First-principles data

At the HSE06 level, α-quartz silica shows a calculated E$_g$^dir of 7.969 eV. Measurements on SiO2 (P42/mnm) find an optical gap of 8.75 eV (single crystal, 290 K, optical absorption threshold).
At the Hartree-Fock level, BaGaInTe$_4$ [P$\bar{4}$2m] shows a calculated E$_g$^dir of 6.470 eV.
At the HSE06 level, RbSrTlCl6 [P312] (on the lattice of CsSrTlCl6) shows a calculated E$_g$^dir of 3.821 eV.
At the r2SCAN level, Ti3Pt3Ge2C [I-4m2] shows a calculated E$_g$^dir of 0.863 eV.
According to HSE06+D3, SiSSe [Ima2] (+2% biaxial strain in the (010) plane, other dimensions held) has a calculated E$_g$^dir of 3.846 eV.
At the HSE06 level, CaCdH$_6$Ru [Cm] (on the lattice of BaRuCdH6) shows a calculated E$_g$^dir of 2.636 eV.
At the HSE06 level, lead(II) oxide (PbO) [Fm$\bar{3}$m] (on the lattice of BaO) shows a calculated E$_g$^dir of 0.626 eV. In the lab, unstrained PbO (P4/nmm) shows a smallest direct gap of 2.84 eV (300 K, optical absorption).
According to HSE06, AsCaGaO [P6$_3$mc] has a calculated E$_g$^dir of 2.518 eV and a hole effective mass m$_h$* harmonically averaged over directions of 0.232 m0.
According to HSE06, K$_3$RbS$_2$ [P$\bar{4}$m2] has a calculated E$_g$^dir of 3.189 eV.
According to AM05, CuLaO$_2$ [P6$_3$/mmc] has a calculated E$_g$^dir of 2.568 eV.
At the M08-HX level, 2H-GeSi (+2.4% biaxial strain in the (0001) plane, other dimensions held) shows a calculated E$_g$^dir of 3.016 eV.
At the r2SCAN-L level, CdHgS$_3$SeZn$_2$ [Amm2] (+2.25% biaxial strain in the (100) plane, other dimensions held) shows a calculated E$_g$^dir of 0.542 eV.
At the B3LYP level, AlAs$_3$Ga$_4$Sb$_2$ [R3m] shows a calculated E$_g$^dir of 0.430 eV.
According to HSE06, MgCd2S3 [P-3m1] (+4.5% biaxial strain in the (0001) plane) has a calculated E$_g$^dir of 2.413 eV.
According to mBJ, K2HgSiSe4 [I-42m] (+1.2% uniaxial strain along [001]) has a calculated E$_g$^dir of 2.627 eV.
At the r2SCAN level, GeO$_4$Sn [I$\bar{4}$m2] (-1% biaxial strain in the (001) plane) shows a calculated E$_g$^dir of 2.673 eV.
At the PBE0-1/3 level, AcKSe2 [R-3m] (on the lattice of AcTlSe2) shows a calculated E$_g$^dir of 4.865 eV.
According to HSE06, chalcopyrite copper indium sulfide (+3% biaxial strain in the (001) plane) has a calculated E$_g$^dir of 1.108 eV. When unstrained CuInS2 (I-42d) is measured, the band gap is 1.53 eV (bulk).
At the evGW0@r2SCAN level, Ag$_2$MgSe$_4$Sn [I$\bar{4}$] shows a calculated E$_g$^dir of 1.291 eV.
According to r2SCAN+D3(BJ), calcium zinc oxysulfide (CaZnOS) [P6$_3$mc] has a calculated E$_g$^dir of 3.472 eV. Measurements on it find an optical gap of 4.5 eV (the peak of the host exciton's band, not its onset, at 10 K, by luminescence excitation spectroscopy, on a powder).
At the DD-RSH-CAM level, In$_2$LiNaSe$_4$ [I$\bar{4}$] (on the lattice of NaLiGa2Se4) shows a calculated E$_g$^dir of 3.255 eV.
At the r2SCAN+SOC level, scandium nitride (ScN) [P$\bar{6}$m2] shows a calculated E$_g$^dir of 0.193 eV. Experiment gives ScN (rock-salt, Fm-3m) a smallest direct gap of 2.1 eV.
At the HSE06 level, AlInO$_3$ [R32] shows a calculated E$_g$^dir of 4.571 eV.
According to PBE0, tellurium dioxide (TeO$_2$) [Fdd2] (+2% biaxial strain in the (001) plane) has a calculated E$_g$^dir of 5.712 eV. As measured, unstrained TeO2 (alpha-TeO2 (paratellurite), P41212) has a smallest direct gap of 3.79 eV (powder, diffuse reflectance spectroscopy).